{"compound": "ordered In0.75Al0.25As", "space_group": "Cm", "system": "-2% [100] uniaxial strain", "method": "PBE", "a-axis length [angstrom]": 13.92, "cell parameter along the b axis [angstrom]": 4.298, "lattice constant c [angstrom]": 7.460, "ρ [g/cc]": 5.064, "average nearest-neighbor distance [angstrom]": 2.564, "d_min(In–first shell) [angstrom]": 2.635}
{"compound": "GeSiCSn", "space_group": "Cm", "system": "+1.5% biaxial strain in the (001) plane", "method": "r2SCAN", "a-axis length [angstrom]": 13.70, "cell parameter along the b axis [angstrom]": 3.171, "lattice constant c [angstrom]": 7.125, "ρ [g/cc]": 5.135, "average nearest-neighbor distance [angstrom]": 2.094, "d_min(C–first shell) [angstrom]": 1.801}
{"compound": "PtNi3Ge2Si2", "space_group": "Pm", "system": "-0.5% [010] uniaxial strain", "method": "PBEsol", "a-axis length [angstrom]": 5.331, "cell parameter along the b axis [angstrom]": 3.425, "lattice constant c [angstrom]": 11.62, "ρ [g/cc]": 8.967, "average nearest-neighbor distance [angstrom]": 2.329, "d_min(Ge–first shell) [angstrom]": 2.305}
{"compound": "24R-SiC", "space_group": "R3m", "system": "-1.2% uniaxial strain along [1-100]", "method": "PBE", "a-axis length [angstrom]": 3.070, "lattice constant c [angstrom]": 60.78, "ρ [g/cc]": 3.199, "average nearest-neighbor distance [angstrom]": 1.883, "d_min(Si–first shell) [angstrom]": 1.882, "maximum distance from Si to its first-shell neighbors [angstrom]": 1.902, "lab value": "unstrained SiC (21R, R3m): a = 3.08, c = 52.89 Å; unstrained SiC (phase not stated): density = 3.2 g/cm³ (fiber)"}
{"compound": "Mn3NiF8", "space_group": "P-42m", "method": "PBEsol", "a-axis length [angstrom]": 5.140, "lattice constant c [angstrom]": 5.194, "ρ [g/cc]": 4.543, "average nearest-neighbor distance [angstrom]": 2.032}
{"compound": "In2GaAl3P6", "space_group": "Cm", "system": "+1% [010] uniaxial strain", "method": "PBEsol", "a-axis length [angstrom]": 20.49, "cell parameter along the b axis [angstrom]": 3.999, "lattice constant c [angstrom]": 6.839, "ρ [g/cc]": 3.553, "average nearest-neighbor distance [angstrom]": 2.390, "d_min(Ga–first shell) [angstrom]": 2.336}
{"compound": "V2O5", "system": "sheet, uniaxial strain of +2.4% parallel to the shortest primitive vector", "method": "PBE", "a-axis length [angstrom]": 3.672, "cell parameter along the b axis [angstrom]": 11.09, "average nearest-neighbor distance [angstrom]": 1.707, "thickness t measured between outermost atomic centres [angstrom]": 4.509, "d_min(O–first shell) [angstrom]": 1.578, "maximum distance from O to its first-shell neighbors [angstrom]": 1.986}
{"compound": "ordered TiSe1.5Te0.5", "space_group": "P3m1", "system": "(0001) in-plane biaxial strain of +1%", "method": "PBE+D3(BJ)", "a-axis length [angstrom]": 3.527, "lattice constant c [angstrom]": 12.56, "ρ [g/cc]": 5.647, "average nearest-neighbor distance [angstrom]": 2.600, "d_min(Ti–first shell) [angstrom]": 2.527, "maximum distance from Ti to its first-shell neighbors [angstrom]": 2.797}
{"compound": "Cu6ZnGe", "space_group": "P-6m2", "system": "+1% uniaxial strain along [0001]", "method": "PBEsol", "a-axis length [angstrom]": 5.135, "lattice constant c [angstrom]": 4.224, "ρ [g/cc]": 8.942, "average nearest-neighbor distance [angstrom]": 2.552, "d_min(Ge–first shell) [angstrom]": 2.567, "maximum distance from Ge to its first-shell neighbors [angstrom]": 2.590}
{"compound": "ordered Si0.5Sn0.5", "space_group": "C222", "method": "r2SCAN", "a-axis length [angstrom]": 3.060, "cell parameter along the b axis [angstrom]": 7.296, "lattice constant c [angstrom]": 30.96, "ρ [g/cc]": 5.643, "average nearest-neighbor distance [angstrom]": 2.684, "minimum pair distance r_min around Sn sites [angstrom]": 2.702}
{"compound": "GeSb2Se4", "space_group": "I-4m2", "system": "at 1 GPa", "method": "r2SCAN", "a-axis length [angstrom]": 5.665, "lattice constant c [angstrom]": 11.18, "ρ [g/cc]": 5.850, "average nearest-neighbor distance [angstrom]": 2.802, "d_min(Se–first shell) [angstrom]": 2.762, "maximum distance from Se to its first-shell neighbors [angstrom]": 2.836}
{"compound": "ordered In0.5Ga0.5As0.5Sb0.5", "space_group": "R3m", "system": "-0.75% [11-20] uniaxial strain", "method": "PBEsol", "a-axis length [angstrom]": 4.316, "lattice constant c [angstrom]": 21.14, "ρ [g/cc]": 5.599, "average nearest-neighbor distance [angstrom]": 2.544, "d_min(Sb–first shell) [angstrom]": 2.638, "maximum distance from Sb to its first-shell neighbors [angstrom]": 2.821}
{"compound": "cubic Rb2KInF6", "method": "r2SCAN", "a-axis length [angstrom]": 9.126, "ρ [g/cc]": 3.835, "average nearest-neighbor distance [angstrom]": 2.349, "lab value": "a = 9.091 Å (298 K, X-ray powder diffraction)"}
{"compound": "ordered Ba0.5Sr0.5ZrO3", "space_group": "Amm2", "system": "(001) in-plane biaxial strain of +2%", "method": "PBEsol", "a-axis length [angstrom]": 8.484, "cell parameter along the b axis [angstrom]": 6.001, "lattice constant c [angstrom]": 5.810, "ρ [g/cc]": 5.652, "average nearest-neighbor distance [angstrom]": 2.234, "d_min(O–first shell) [angstrom]": 2.075}
{"compound": "Ba2TiSnO6", "space_group": "P4/mmm", "method": "PBEsol", "a-axis length [angstrom]": 5.732, "lattice constant c [angstrom]": 4.073, "ρ [g/cc]": 6.667, "average nearest-neighbor distance [angstrom]": 2.169, "d_min(Sn–first shell) [angstrom]": 2.037, "maximum distance from Sn to its first-shell neighbors [angstrom]": 2.082}
{"compound": "Dy2IrNi", "space_group": "Fm-3m", "method": "PBEsol", "a-axis length [angstrom]": 6.674, "ρ [g/cc]": 12.87, "average nearest-neighbor distance [angstrom]": 2.890, "d_min(Ni–first shell) [angstrom]": 2.890, "maximum distance from Ni to its first-shell neighbors [angstrom]": 2.890}